{"formula": "MgCu2GeSe3Te", "sg": "Cm", "xc": "HSE06", "formation energy [eV/atom]": -0.56}
{"formula": "cubic perovskite calcium zirconium oxide", "xc": "AFQMC", "volume [Å³/atom]": 13.8, "measured": "volume 12.99 Å³/atom (diffraction)"}
{"formula": "Ta2GaC MAX phase", "sg": "P6_3/mmc", "case": "uniaxially strained by +1.2% along [1-100]", "xc": "PBEsol", "density of states within about 0.2 eV of the Fermi level [states/eV per atom]": 0.388, "energy relative to the unstrained cell [meV/atom]": 1.582, "uniaxial stress, positive in tension [GPa]": 3.080}
{"formula": "LaAg3Au", "sg": "Imm2", "xc": "mBEEF", "formation energy [eV/atom]": -0.37}